MgRuO₄ in P2₁/c, monoclinic
functional: DFT (r2SCAN)
theoretical band gap: 0.00 eV

GdV₂O₄ in Pnma, orthorhombic
functional: hybrid DFT (HSE06)
theoretical band gap: 0.76 eV

As2TeSe2 in R-3m
functional: HSE06 with spin-orbit coupling
theoretical band gap: 0.53 eV
measured: As2TeSe2 (amorphous): optical gap = 1.0 eV (298 K, glass; edge at 15% transmission, 0.178 cm thick (absorption about 8 cm-1), optical transmission)

Ni₃Cu₄Zn in P4mm, tetragonal
functional: DFT (r2SCAN)
theoretical band gap: 0.00 eV

K3Na(SO4)2 in P-3m1
functional: hybrid DFT (HSE06)
theoretical band gap: 7.63 eV

Tb(CN₂)F in Cmcm, orthorhombic
functional: DFT (r2SCAN)
remark: 4f levels left out
theoretical band gap: 3.29 eV

Ge₂SeS₂ in Cc, monoclinic
functional: r²SCAN+rVV10
theoretical band gap: 1.70 eV

Rh₄GeSb₃ in Pm, monoclinic
functional: DFT (r2SCAN)
theoretical band gap: 0.00 eV

Li₂ZnF₄ in Imma, orthorhombic
functional: HSEsol
theoretical band gap: 7.46 eV

LaMnSbO₆ in P312, trigonal
functional: DFT (r2SCAN)
theoretical band gap: 3.01 eV

Mg₂InTaO₆ in R3, rhombohedral
functional: hybrid DFT (HSE06)
theoretical band gap: 5.52 eV

Hg₄SeS₃ in P4̄3m, cubic
functional: r²SCAN+rVV10
theoretical band gap: 0.00 eV

Ag₂Ga₂Se₃S in C2, monoclinic
functional: r²SCANh
theoretical band gap: 1.68 eV

BiZn₂VO₆ in P1̄, triclinic
functional: hybrid DFT (HSE06)
theoretical band gap: 4.04 eV
measured: band gap = 2.4 eV (powder, diffuse reflectance)

M'-type YTaO₄
functional: hybrid DFT (HSE06)
theoretical band gap: 5.70 eV
measured: optical gap = 5.1 eV (at an unstated temperature, from absorption and luminescence, on a powder)

Y₃InTe₂ in C2/m, monoclinic
functional: hybrid DFT (HSE06)
theoretical band gap: 0.00 eV

AlCrW₂O₈ in Cm, monoclinic
functional: r²SCAN+U
theoretical band gap: 1.81 eV

Hf(CN₂)₂ in Pbcn, orthorhombic
functional: hybrid DFT (HSE06)
theoretical band gap: 3.86 eV

MgGa₂SiN₄ in Pmn2₁, orthorhombic
functional: r²SCAN+rVV10
theoretical band gap: 3.59 eV

Sc₁₀Al₄O₃ in I4/mmm, tetragonal
functional: DFT (r2SCAN)
theoretical band gap: 0.00 eV

BaCaF4 in Cmc21
functional: hybrid DFT (HSE06)
theoretical band gap: 8.51 eV

MgZn2-type ScRu₂
functional: DFT (r2SCAN)
theoretical band gap: 0.00 eV
measured: band gap = 0 eV (C14, a metal, no gap)

InAl₃N₄ in Cm, monoclinic
functional: hybrid DFT (HSE06)
theoretical band gap: 3.57 eV

CsAg₅S₃ in Pmma, orthorhombic
functional: hybrid DFT (HSE06)
theoretical band gap: 0.86 eV

Sc₂O₂S in P3̄m1, trigonal
functional: an optimally tuned hybrid
theoretical band gap: 3.74 eV

SrAcCrO₄ in I4mm, tetragonal
functional: hybrid DFT (HSE06)
theoretical band gap: 3.86 eV

BaLaMgRuO₆ in F4̄3m, cubic
functional: hybrid DFT (HSE06)
theoretical band gap: 2.26 eV

MgAl₂GeN₄ in I4̄2m, tetragonal
functional: hybrid DFT (HSE06)
theoretical band gap: 4.73 eV

Nb₈GaC₄ in C2/m, monoclinic
functional: DFT (r2SCAN)
theoretical band gap: 0.00 eV

BaTeO₃ in P2₁/m, monoclinic
functional: hybrid DFT (HSE06)
theoretical band gap: 3.89 eV
measured: optical gap = 3.8 eV (from a Tauc plot for direct transitions, at an unstated temperature, by diffuse reflectance, on a powder)

PbSbTe₃ in R3m, rhombohedral
functional: r²SCAN+rVV10
theoretical band gap: 0.00 eV

ZnInAsTe in Pmn21
functional: evGW0
theoretical band gap: 1.40 eV